First-principles data

Compound & Space group & Case & Functional & Remark & V/N [Å^3/atom] & experiment \\
\hline
TiSrO$_{3}$ & Amm2 & - & rigid-ion Morse (force field) & doubtful & 12.1 & TiSrO3 (Pm-3m): volume 11.91 Å³/atom (diffraction) \\
AlAuTi & P6$_{3}$/mmc & - & PET-OMat-S (machine-learned potential) & - & 16.5 & - \\
IrCs$_{2}$F$_{5}$ & P4/mmm & - & PBEsol & - & 21.6 & - \\
Bi$_{2}$Rh$_{2}$Ba & I4/mmm & - & PBEsol & - & 25.4 & - \\
BiAu$_{4}$In$_{2}$Sb & Amm2 & +0.8% uniaxial deformation along [010] & PBEsol & - & 21.8 & - \\
Xe & Im-3m & at 1.5 GPa & LDA & - & 43.6 & - \\
FeMn$_{5}$C$_{2}$ & Pmn2$_{1}$ & at p = 6 GPa & PBEsol & - & 8.6 & - \\
InNi$_{2}$Y$_{2}$ & Immm & - & PET-OMat-S (machine-learned potential) & - & 20.2 & - \\
HfSiO$_{4}$ & F$\bar{4}$3m & -2.4% uniaxial deformation along [110] & PBEsol & - & 22.9 & unstrained HfSiO4 (I41/amd): volume 10.73 Å³/atom (diffraction) \\
YScCS & P63mc & - & r2SCAN & - & 17.3 & - \\
HgCd$_{3}$Te$_{4}$ & Pc & - & HSE06 & - & 35.3 & - \\
NiPt$_{2}$Fe & P4/mmm & biaxially strained by +1.5% in the (001) plane & r2SCAN & - & 13.7 & - \\
LiCuAg2Cl4 & Amm2 & - & GFN1-xTB (tight binding) & - & 22.9 & - \\
PAsTe$_{3}$ & P2$_{1}$/m & - & r2SCAN & - & 29.1 & - \\
WMoPt2 & Cmmm & - & rSCAN & - & 15.3 & - \\
Mn2CuGe & P4/mmm & spins parallel & AM05 & - & 12.2 & - \\
NpIr2Ge2 & I4/mmm & - & PBEsol & - & 17.3 & - \\
MgPb$_{3}$S$_{4}$ & Pmm2 & - & PET-OMat-S (machine-learned potential) & - & 25.8 & - \\
BiRu$_{2}$O$_{6}$ & P$\bar{3}$1m & - & SevenNet-0 (machine-learned potential) & - & 12.9 & - \\
WSe$_{2}$ & P$\bar{6}$m2 & at p = 8 GPa & LDA & - & 19.1 & WSe2 (P63/mmc) at ambient pressure: volume 20.26 Å³/atom (diffraction) \\
W$_{5}$Ge$_{3}$ & I4/mcm & biaxially strained by -1% in the (001) plane & PBEsol & - & 14.8 & - \\
AmO$_{2}$ & I4$_{1}$/amd & - & r²SCAN-L & - & 17.1 & AmO2 (Fm-3m): volume 12.95 Å³/atom (diffraction) \\
Nb$_{4}$SrBaO$_{12}$ & P2/m & biaxially strained by -2.4% in the (100) plane & r2SCAN & - & 13.4 & - \\
Cs2MgPb & Cmcm & - & SOGGA & - & 46.0 & - \\